DFT results

crystal & space group & case & theory & remark & result & measured \\
\hline
ordered AgBr0.75Cl0.25 & Pm-3m & - & PET-OMAD-S (machine-learned potential) & - & Debye temperature from elastic constants 141.7 K & - \\
InAl2P3 & P3m1 & (11-20) face, 8.0 Å film & HSE06@PBE & - & calculated Eg^dir 2.345 eV & - \\
Si3C & R3m & (11-20) surface, 9.9 Å film & DFT (LDA) & - & density of electronic states g(E) within roughly 0.2 eV on either side of the Fermi level 0.301 states/eV per atom & - \\
MgAu2TiGe2 & R3m & Si on the Ge site (10-fold site), 1 in 8 & MACE-MPA-0+D3(BJ) (machine-learned potential) & - & ΔE_sub -0.01 eV & - \\
AgInTe2 & R3m & (11-20) face, 4.7 Å film & PET-OMat-S (machine-learned potential) & - & surface formation energy 0.14 J/m2 & - \\
TiNbN2 & Pmm2 & C on the N site (next to 4 Nb and 2 Ti), 6.25% C & DFT-PBE & - & density of electronic states g(E) within roughly 0.4 eV on either side of the Fermi level 0.605 states/eV per atom & - \\
ordered W0.5Mo0.5 & Cmmm & - & DFT-PBE & - & ΔHf 0.00 eV/atom & - \\
ScSbSeTe2 & - & neutral Se-on-Sb antisite in a sheet, 35-atom cell & optB88-vdW & doubtful & WF 5.82 eV & - \\
BiSb3SeTe5 & Cm & - & optB88-vdW & - & calculated energy gap between occupied and unoccupied states 0.144 eV & - \\
α-Sn & Fd-3m & (111) face, 11.3 Å film, hydrogen-capped & revPBE+D3(BJ) & - & E_vac − E_VBM 4.52 eV & - \\
Cs2O & R-3m & (11-20) face, 4.3 Å film & DFT-r2SCAN & - & calculated Eg^dir 1.016 eV & bulk Cs2O (R-3m): smallest direct gap = 2.2 eV (powder, 4.2 K, optical absorption) \\
TiPBr & - & neutral Br vacancy in a sheet, 36-atom cell & DFT (LDA) & doubtful & net spin magnetisation per cell 0.500 μ_B; largest atomic spin magnetic moment 0.052 μ_B & - \\
tetragonal BaZn2As2 & - & (101) face, 7.8 Å film & DFT-PBEsol & - & CBM depth below vacuum 3.88 eV & - \\
MnP & Pnma & (100) surface, 10.3 Å film & RPBE & - & net magnetic moment μ 0.85 μB/atom & - \\
MgTaNbO6 & P42nm & (100) face, 4.8 Å film & MACE-MPA-0+D3(BJ) (machine-learned potential) & - & surface formation energy 1.21 J/m2 & - \\
tetradymite-type Bi2Se2Te & - & Ge on the Bi site, 1 in 14 & PBE+D3(BJ) & doubtful & net spin magnetisation per cell 0.213 μ_B; largest atomic spin magnetic moment 0.026 μ_B & - \\